Crystal & Space group & Case & experiment & Theory & Result \\
\hline
RuIrCuPt & No. 99 & - & - & PET-OMat-S (machine-learned potential) & elastic tensor component C44 122.3 GPa; Poisson's ratio (Hill) 0.284; polycrystalline P-wave velocity 4.871 km/s; polycrystalline transverse sound velocity 2.677 km/s; elastic Debye temperature θD 368.4 K \\
Li2MgTl & No. 225 & - & - & DFT (LDA) & elastic tensor component C44 43.38 GPa; Poisson's ratio (Hill) 0.236 \\
BaCd & R-3m & - & - & PET-OMAD-S (machine-learned potential) & elastic tensor component C44 11.50 GPa; Poisson's ratio (Hill) 0.264; polycrystalline P-wave velocity 2.649 km/s; polycrystalline transverse sound velocity 1.500 km/s; elastic Debye temperature θD 150.7 K \\
chalcopyrite LiInTe2 & I-42d & - & - & PET-OMAD-S (machine-learned potential) & elastic tensor component C44 16.00 GPa; ω_max(Γ) of the simulation cell 330.6 cm^-1; Poisson's ratio (Hill) 0.307; polycrystalline P-wave velocity 2.974 km/s; polycrystalline transverse sound velocity 1.571 km/s; elastic Debye temperature θD 164.0 K \\
B2 TaMo & - & - & - & DFT-PBEsol & elastic tensor component C44 71.81 GPa; Poisson's ratio (Hill) 0.340; polycrystalline P-wave velocity 5.107 km/s; polycrystalline transverse sound velocity 2.514 km/s; elastic Debye temperature θD 331.3 K \\
delafossite CuInO2 & No. 166 & - & - & DFT-PBEsol & elastic tensor component C44 17.58 GPa; ω_max(Γ) of the simulation cell 655.8 cm^-1; Poisson's ratio (Hill) 0.375; polycrystalline P-wave velocity 5.360 km/s; polycrystalline transverse sound velocity 2.397 km/s; elastic Debye temperature θD 336.6 K \\
AlB2-type ScB2 & P6/mmm & at 5 GPa & ScB2 (AlB2 type, P6/mmm) at ambient pressure: Debye temperature = 1020 K & PET-OMAD-S (machine-learned potential) & elastic tensor component C44 183.4 GPa; Poisson's ratio (Hill) 0.121; polycrystalline P-wave velocity 10.75 km/s; polycrystalline transverse sound velocity 7.058 km/s; elastic Debye temperature θD 1085 K \\
rhombohedral Sb & - & P = 2 GPa & Sb (R-3m) at ambient pressure: C44 = 39.3 GPa (single crystal, 295 K), Poisson's ratio = 0.33 (293 K), Debye temperature = 211 K (low-temperature value); Sb (α-As type, R-3m) at ambient pressure: longitudinal speed of sound = 3140 m/s, transverse speed of sound = 1800 m/s & DFT-PBEsol & elastic tensor component C44 52.15 GPa; Poisson's ratio (Hill) 0.262; polycrystalline P-wave velocity 3.736 km/s; polycrystalline transverse sound velocity 2.123 km/s; elastic Debye temperature θD 229.8 K; ⟨vF⟩ 6.725 10⁵ m/s \\
body-centered cubic V & - & - & C44 = 42.5 GPa (single crystal, 293 K, ultrasonic), Poisson's ratio = 0.35 (bcc, 298 K), longitudinal speed of sound = 6 km/s (polycrystal, 293 K), transverse speed of sound = 2.78 km/s (polycrystal, 295 K, ultrasonic interferometry), Debye temperature = 399 K (calorimetric, limit T to 0 K) & DFT-PBEsol & elastic tensor component C44 20.53 GPa; Poisson's ratio (Hill) 0.416; polycrystalline P-wave velocity 6.123 km/s; polycrystalline transverse sound velocity 2.320 km/s; elastic Debye temperature θD 333.6 K \\
GaAlN2 & No. 123 & - & - & PET-OMAD-S (machine-learned potential) & elastic tensor component C44 235.6 GPa; Poisson's ratio (Hill) 0.201; polycrystalline P-wave velocity 8.852 km/s; polycrystalline transverse sound velocity 5.415 km/s; elastic Debye temperature θD 859.8 K \\
hexagonal CdS & - & - & C44 = 14.9 GPa (hexagonal, single crystal, 298 K), Poisson's ratio = 0.38 (hexagonal, 293 K, polycrystal average from single-crystal data), longitudinal speed of sound = 4500 m/s (hexagonal, point group 6mm, single crystal, extensional mode), transverse speed of sound = 1.8 km/s (hexagonal, class 6mm, piezoelectrically stiffened shear mode v4D), Debye temperature = 219 K (wurtzite, 0 K) & Stillinger-Weber (force field) & elastic tensor component C44 39.02 GPa; Poisson's ratio (Hill) 0.222; polycrystalline P-wave velocity 4.915 km/s; polycrystalline transverse sound velocity 2.939 km/s; elastic Debye temperature θD 331.9 K \\
TaZr2NbN4 & P-6m2 & - & - & PET-MAD-S 1.6 (machine-learned potential) & elastic tensor component C44 166.9 GPa; Poisson's ratio (Hill) 0.200; polycrystalline P-wave velocity 7.111 km/s; polycrystalline transverse sound velocity 4.353 km/s; elastic Debye temperature θD 638.5 K \\
chalcopyrite CdSiAs2 & No. 122 & - & - & PET-OMAD-S (machine-learned potential) & elastic tensor component C44 40.76 GPa; Poisson's ratio (Hill) 0.293; polycrystalline P-wave velocity 4.587 km/s; polycrystalline transverse sound velocity 2.481 km/s; elastic Debye temperature θD 286.8 K \\
Ta & Im-3m & - & C44 = 81.82 GPa (single crystal, 300 K), plasma energy = 6.2 eV, Poisson's ratio = 0.334, longitudinal speed of sound = 4240 m/s, or 4.24 km/s (bcc (A2)), transverse speed of sound = 2 km/s (293 K) & DFT-r2SCAN & elastic tensor component C44 78.70 GPa; Drude ħω_p (rms average over x, y and z) 8.873 eV; directionally averaged resistivity–mean free path product 4.326 10⁻¹⁶ Ω m²; Poisson's ratio (Hill) 0.350; polycrystalline P-wave velocity 4.194 km/s; polycrystalline transverse sound velocity 2.014 km/s \\
chalcopyrite CuGaSe2 & No. 122 & - & Debye temperature = 275 K (chalcopyrite) & PET-OMAD-S (machine-learned potential) & elastic tensor component C44 38.16 GPa; Poisson's ratio (Hill) 0.320; polycrystalline P-wave velocity 4.286 km/s; polycrystalline transverse sound velocity 2.204 km/s; elastic Debye temperature θD 264.3 K \\
Zr2HfC & P63/mmc & - & - & PET-OMat-S (machine-learned potential) & elastic tensor component C44 42.08 GPa; Poisson's ratio (Hill) 0.276; polycrystalline P-wave velocity 4.774 km/s; polycrystalline transverse sound velocity 2.655 km/s; elastic Debye temperature θD 332.9 K \\